Calculated properties

Compound; Symmetry; System; experiment; Functional; Theoretical band gap [eV]
Y2SbSe; P4/mmm; -; -; r2SCAN+rVV10; 0.00
orthorhombic In2 La1 Rh1; Cmcm, No. 63; -; -; r2SCAN+rVV10; 0.00
Sr2AgO2Br; R-3m; -; -; HSE06; 4.25
M'-yttrium orthotantalate; P2/c, No. 13; -; optical gap = 5.1 eV (at an unstated temperature, from absorption and luminescence, on a powder); GW (G₀W₀@r2SCAN); 6.29
tetragonal Ce1 Mg2 Si2; P4/mmm, No. 123; -; -; r2SCAN; 0.00
cubic Ge1 Si31; I-43m, No. 217; -; -; r2SCAN; 0.77
trigonal Ga15 N16 Y1; P3m1, No. 156; no spin; -; r2SCANh; 3.03
trigonal Ga15 N16 Sb1; P3m1, No. 156; -; -; HSE06 with spin-orbit coupling; 1.67
cubic Al1 Si31; I-43m, No. 217; -; -; r2SCAN; 0.00
HfCu2Zn; Fm-3m; -; -; r2SCAN+rVV10; 0.00
trigonal Al1 Ga15 N16; P3m1, No. 156; -; -; r2SCANh; 3.26